Calculated properties

| Crystal | Space group | Case | Functional | Remark | Result | experiment |
|---|---|---|---|---|---|---|
| ordered In0.5Ga0.5S | R3m, rhombohedral | 2D slab, 3 ML | PBE+D3(BJ) | - | hole mass (harmonic mean over directions) 3.081 m_e | - |
| ordered Ge2.5Si1.5C(010) surface | Cm, monoclinic | t_film = 3.7 Å | DFT-LDA | doubtful: it includes the strain energy of another functional's geometry | surface energy 0.89 J/m² | - |
| Mn2Fe3Co3 | R-3m, rhombohedral | - | GGA-PBEsol | - | density of states within about 0.4 eV of the Fermi level 1.019 states/eV per atom; spin polarisation near the Fermi level 20.47 %; largest spin moment on one atom 2.530 μB; energy of mixing from MnFe3 and MnCo3 in the R-3m structure -35.49 meV/atom | - |
| Mn2Co21B6 | Fm-3m, cubic | - | GGA-PBE | - | density of states within about 0.4 eV of the Fermi level 1.141 states/eV per atom; spin polarisation near the Fermi level -23.08 %; largest spin moment on one atom 2.390 μB | - |
| PtCu5(10-10) surface | P-3m1, trigonal | t_film = 4.5 Å | SevenNet-l3i5 (machine-learned potential) | - | surface energy 1.64 J/m² | - |
| BiSbAs2O10 | P-1, triclinic | neutral oxygen vacancy (VO) (site 2 of 5), 28-atom host supercell | PBE0@PBE | - | calculated gap between filled and empty levels 2.274 eV | - |
| low quartz (SiO2) | - | gallium substituting for silicon (GaSi), 16.7% Ga doping | GGA-PBEsol | - | calculated widest gap near the Fermi level 5.028 eV; calculated gap between filled and empty levels 0.024 eV | undoped SiO2 (quartz, P3121): band gap = 9.3 eV (single crystal, 298 K, indirect) |
| TiOsP | P31m, trigonal | neutral helium interstitial (He(i)), 27-atom host supercell, chemical potentials taken from the elemental phases | r2SCAN meta-GGA | - | defect formation energy 3.19 eV | - |
| Bi2Sb2SeTe5 | C2/m, monoclinic | 2D slab, 2 ML | HSE06@PBE | - | ionization potential 4.93 eV | - |
| AlN | - | - | HSE06@PBE | - | calculated band gap 5.39 eV | band gap = 6.0 eV (direct) |
| Cd2SSe | P3m1 | (11-20) surface, 8.4 Å film | GGA-PBEsol | - | surface energy 0.32 J/m² | - |
| SnSiO4 | I41/a | - | PBE+D3 | doubtful: it includes the strain energy of another functional's geometry | energy of formation -2.04 eV per atom | - |
| Ta3N5(001) surface | Cmcm, orthorhombic | t_film = 10.3 Å | GGA-PBE | - | ionization potential 4.81 eV | Ta3N5 (orthorhombic, Cmcm): ionisation energy = 6.2 eV (nanostructure, UPS) |
| Sb3AsSe3 | R3m, rhombohedral | sulfur substituting for arsenic (SAs), on 1 of 4 sublattice sites | PET-OMat-S (machine-learned potential) | - | substitution energy 1.35 eV | - |
| Ta2NbC3(10-10) surface | P-3m1, trigonal | t_film = 11.0 Å | r2SCAN meta-GGA | - | density of states within about 0.2 eV of the Fermi level 0.351 states/eV per atom | - |
| Zr4C3N(11-20) surface | R-3m, rhombohedral | t_film = 5.0 Å | GGA-PBE | - | density of states within about 0.2 eV of the Fermi level 0.495 states/eV per atom | - |
| 1T-SnSSe | - | 2D slab, 4 ML | HSE06@PBE | doubtful | ionization potential 6.84 eV | - |
| In4GaAs2Sb3 | Cm, monoclinic | - | PW91 | doubtful: it includes the strain energy of another functional's geometry | energy of formation -0.17 eV per atom | - |
| NiO | R-3m, rhombohedral | neutral oxygen vacancy (VO), 28-atom host supercell | r2SCAN meta-GGA | - | net spin moment of the cell 0.000 μB; largest spin moment on one atom 1.547 μB | - |
| Ge2Sb2Te5 | Cm, monoclinic | neutral antisite antimony on the tellurium sublattice (SbTe) (site 2 of 5), 36-atom host supercell | r2SCAN meta-GGA | - | largest spin moment on one atom 0.308 μB | - |
| Ni2In-type MnNiGe(11-20) surface | - | t_film = 4.1 Å | GGA-PBE | - | work function 4.58 eV | - |
| TaWO4(110) surface | I41md, tetragonal | t_film = 9.8 Å | GGA-PBEsol | - | calculated band gap 0.00 eV | - |
| α-Ca | - | - | PBEsol+D3(BJ) | - | volume 38.2 Å³ per atom | volume = 43.34 Å³/atom (diffraction) |
| Li3Al2 | R-3m, rhombohedral | tin substituting for aluminum (SnAl), +1% (0001) biaxial strain ({111} of the parent cubic lattice), 1 out of 14 replaced | GGA-PBE | - | density of states within about 0.4 eV of the Fermi level 0.181 states/eV per atom | - |
| LaTh3Zn2 | Fmm2, orthorhombic | neutral lanthanum vacancy (VLa), 24-atom host supercell | r2SCAN+D3(BJ) | - | density of states within about 0.4 eV of the Fermi level 1.103 states/eV per atom | - |
| GeSb2SeTe3 | R3m, rhombohedral | - | vdW-DF-cx | - | volume 30.1 Å³ per atom | - |
| hexagonal diamond Sn(10-10) surface | - | hydrogen-terminated film, 8.0 Å thick | GGA-PBEsol | - | electron affinity 3.89 eV | - |
| Al3P2As | P3m1 | (11-20) surface, 5.9 Å film | HSE06 hybrid DFT | - | ionization potential 5.97 eV | - |
| Al2Ga4As3I3 | Cm | - | DFT-LDA | - | density of states within about 0.4 eV of the Fermi level 0.181 states/eV per atom | - |
| orthorhombic AgInS2(110) surface | - | t_film = 10.6 Å | r2SCAN+rVV10 | - | ionization potential 6.05 eV | - |
| Cs2Te(010) surface | Pnma, orthorhombic | t_film = 8.6 Å | GGA-PBEsol | - | ionization potential 3.15 eV | Cs2Te (Pnma): ionisation energy = 3.5 eV (photoemission threshold, Eg + Ea) |
| 1:2 ordered perovskite Ba3MgNb2O9 | - | titanium substituting for niobium (TiNb), 16.7% Ti doping | GGA-PBEsol | - | net spin moment of the cell 0.998 μB; largest spin moment on one atom 0.073 μB | - |